Relaxed structures from a DFT study of As on Si's site in Si3N4 (P31c)

They can include metastable forms and reference structures, such as a clean host or a free molecule. Learned potentials proposed many of the starting structures, and made any amorphous part.

A periodic cell (AsN48Si35, charge -4, atomic moments summing to 0.6 μB), relaxed in r2SCAN:
84
Lattice="3.8763 -6.7139 5.6197 -7.7525 0 5.6197 -3.8763 -6.7139 -5.6197" pbc="T T T"
N -3.812 -6.723 -3.94
N -2.663 -8.854 -2.583
N -6.32 -6.698 -2.571
N -2.603 -4.591 -2.581
N -1.659 -11.111 -1.308
N -5.053 -9.246 -1.289
Si -3.549 -8.352 -1.164
N -3.873 -6.679 -1.179
N -8.765 -6.426 -1.225
N -1.037 -6.372 -1.247
Si -5.501 -6.009 -1.159
N -1.16 -2.601 -1.245
Si -2.59 -5.534 -1.135
N -5.462 -4.401 -1.084
Si -7.935 -7.278 0.03
Si -0.277 -7.295 0.027
Si -5.241 -3.216 -0.005
Si -2.349 -2.775 0.033
Si -1.395 -10.02 0.086
Si -6.106 -9.628 0.055
N -2.549 -8.671 0.172
N -6.321 -6.746 0.224
N -2.644 -4.5 0.248
As -3.81 -11.265 0.647
N -1.102 -10.917 1.423
Si 0.303 -11.703 1.641
N -5.622 -8.98 1.604
N -8.742 -7.04 1.571
N -1.037 -6.997 1.563
N -3.899 -6.626 1.611
Si -3.588 -4.94 1.641
N -5.005 -3.958 1.631
N -1.656 -2.308 1.578
Si -10.28 -7.835 1.668
Si -2.593 -7.831 1.706
Si -5.503 -7.244 1.654
Si -1.57 -0.565 1.691
N -4.085 -11.258 2.485
N -7.748 -4.455 2.522
N -0.02 -4.474 2.558
Si -0.246 -6.176 2.847
Si -7.983 -6.137 2.845
Si -6.179 -3.792 2.846
Si 1.556 -3.824 2.834
Si -9.106 -3.426 2.846
Si -1.366 -3.423 2.847
Si -4.083 -12.904 2.872
Si -5.232 -10.091 2.893
N -2.841 -8.749 3.014
N -6.594 -11.243 3.106
N -6.34 -6.656 3.055
N 1.418 -6.671 3.053
N -2.652 -4.573 3.057
N -6.592 -2.128 3.072
N -1.1 -6.437 4.331
N -5.076 -9.3 4.416
Si -3.561 -8.415 4.43
N -5.608 -4.384 4.389
Si -6.396 -12.274 4.487
N -3.937 -6.684 4.527
Si -5.54 -6.121 4.497
Si 2.301 -6.125 4.466
Si -2.616 -5.602 4.457
Si -7.445 -1.685 4.494
N -7.764 -8.966 5.329
N -3.843 -2.255 5.341
N -0.029 -8.829 5.389
Si -5.201 -3.269 5.642
Si -6.2 -9.615 5.671
Si -0.189 -7.056 5.733
N 1.593 -6.935 5.784
N -6.391 -11.314 5.895
N -2.684 -8.799 5.872
N -6.376 -6.727 5.87
N -2.77 -4.583 5.85
N -6.481 -2.105 5.858
N -5.586 -9.009 7.2
N -5.066 -4.088 7.171
Si -2.585 -7.848 7.289
Si -5.533 -7.28 7.283
N -1.042 -7.119 7.279
N -3.902 -6.703 7.318
Si -3.589 -4.999 7.324
N -3.825 -6.693 10.094
